Simulation summary

| compound | symmetry | case | functional | remark | result | experiment |
|---|---|---|---|---|---|---|
| ScNaF4 | R-3m | - | PBE | doubtful | harmonic mean of the directional hole effective masses 2.774 m0 | - |
| ScPb2NbO6 | No. 25 | -0.8% [010] uniaxial strain | PBE | - | theoretical E_gap 2.3 eV | unstrained ScPb2NbO6 (alloy, Pm-3m): band gap = 3.2 eV (optical absorption edge) |
| MnNi2Zn | No. 47 | - | WC | - | electronic density of states near the Fermi level (within about 0.2 eV) 0.450 states/eV per atom; average vF 4.429 10⁵ m/s; spin polarization near the Fermi level 4.84 %; highest spin moment of any atom 3.332 μB | - |
| IrNiGeSi | No. 31 | in the IrPtGeSi lattice | r²SCAN | - | electronic density of states near the Fermi level (within about 0.2 eV) 0.189 states/eV per atom | - |
| ilmenite-type MgSiO3 | - | - | PBE | - | volume per atom 9 Å3/atom | volume = 8.75 Å³/atom (diffraction) |
| Sn6SiC5 | No. 8 | - | r2SCAN+D3(BJ) | - | electronic density of states near the Fermi level (within about 0.4 eV) 0.234 states/eV per atom | - |
| L12 NbZn3 | - | - | PBEsol | - | density 8.248 g/cm^3; ⟨dNN⟩ 2.740 Å; lattice constant a 3.875 Å; average Nb-site bond length (12 nearest neighbors) 2.740 Å | a = 3.934 Å (diffraction) |
| Eu3In2O5F2 | No. 139 | - | r²SCAN | - | volume per atom 15 Å3/atom | - |